Calculated properties

According to PET-MAD-S 1.6 (machine-learned potential), Li2HfWS6 in #146 has a volume of 19.3 Å³/atom.
According to CHGNet 0.3.0 (machine-learned potential), ScAl3C3 in P63/mmc (-1% uniaxial strain along [0001]) has a lowest optical phonon at the zone centre (negative if imaginary) of 48.68 cm⁻¹.
At the PBE level, L10 FePt in P4/mmm (+1.6% biaxial strain in the (001) plane) shows a magnetic moment of 1.68 μB/atom. Experimentally, unstrained FePt (P4/mmm) has a net moment of 1.7 μB/atom.
At the MACE-MPA-0 (machine-learned potential) level, WNiAl2 in #225 shows a longitudinal speed of sound in a polycrystal of 5.125 km/s, a transverse speed of sound in a polycrystal of 2.120 km/s and an elastic Debye temperature of 300.1 K.
At the r²SCAN level, Co2CuSn in #216 (at 1.5 GPa) shows a density of states within about 0.2 eV of the Fermi level of 1.123 states/eV per atom, a mean Fermi velocity of 2.817 10⁵ m/s, a spin polarisation near the Fermi level of -75.19 % and a largest spin moment on one atom of 1.711 μB.
According to PBEsol, defect chalcopyrite HgGa2S4 in #82 (+2% uniaxial strain along [001]) has a volume of 22.3 Å³/atom. Measurements on unstrained HgGa2S4 (I-4) find a volume of 22.21 Å³/atom (diffraction).
According to PBE, InGaAl2N4 in #156 (+2% biaxial strain in the (11-20) plane) has a hole mass (harmonic mean over directions) of 0.676 m_e.
According to r²SCAN, Sr3Ti2CrO9 in Cmmm has a magnetic moment of 0.13 μB/atom.
According to r²SCAN, Mg3Zn2Cd3S8 in #6 has a lattice constant a of 6.973 Å, a lattice constant b of 4.009 Å, a lattice constant c of 13.05 Å, a density of 3.628 g/cm³, a mean distance to the nearest neighbour of 2.410 Å and a β of the conventional cell of 90.10 °.
According to LDA, MgTiO3 perovskite in #62 has a calculated smallest direct gap of 2.389 eV. As measured, MgTiO3 (geikielite, R-3) has a band gap of 3.7 eV.
At the PBE level, ScMg2Se3F in #187 (-1.5% biaxial strain in the (0001) plane) shows an energy relative to the unstrained cell of 4.834 meV/atom and a mean in-plane stress, positive in tension of -2.723 GPa.
According to GFN1-xTB (tight binding), BiTe in P-3m1 (-1.5% biaxial strain in the (0001) plane, other dimensions held) has an energy relative to the unstrained cell of 6.834 meV/atom and a mean in-plane stress, positive in tension of -2.432 GPa.